With r2SCAN meta-GGA, we obtain for BS (I4/m) (remark: without LO-TO splitting) a highest-frequency Γ mode without LO–TO splitting of 967 1/cm. In the lab, BS (rhombohedral, gamma-GaS type, R-3m) shows a highest zone-centre phonon of 1047 cm⁻¹ (powder, 300 K, Raman spectroscopy). Calculations on the (01-12) surface of Mg4P6N12Te (R3m) with r2SCAN meta-GGA (remark: may be polar) yield a surface formation energy of 1.86 J/m2. With HSE06 hybrid DFT, we obtain for Li2BiSbS4 (R-3m) a computed minimum direct band gap of 1.62 eV. With r2SCAN meta-GGA, we obtain for TiZn2In (P4/mmm) a theoretical density of 7.39 g/cm3, a ΔE vs. competing phases of -2 meV atom⁻¹, a cohesive energy of 2.73 eV atom⁻¹ and a total density of states (TDOS) at EF of 0.42 per eV per atom. With G0W0 with spin-orbit coupling, we obtain for HfAs2O7 (P63/m) a computed bandgap of 7.59 eV. Calculations on bismuth vanadium oxide (BiVO3) (P21/c) (double counting: following, bands: r2scan, kelvin: 600, wavelength: 633) with r2SCAN+DMFT at 600 K with no U on the anions, paramagnetic, from the conductivity under 0.5 eV (remark: as a metal, which may be false) yield a ħω_p (DMFT, σ(ω) integrated from 0 to 0.5 eV) of 0.49 eV. Calculations on the Mo-Ir compound MoIr (P-6m2) with r2SCAN meta-GGA yield a shear modulus of elasticity of 162 GPa and a Young's modulus of 417 GPa. With r2SCAN+rVV10, we obtain for CsI2Cl5 (P21) a net magnetic moment μ of 0.00 μB per atom.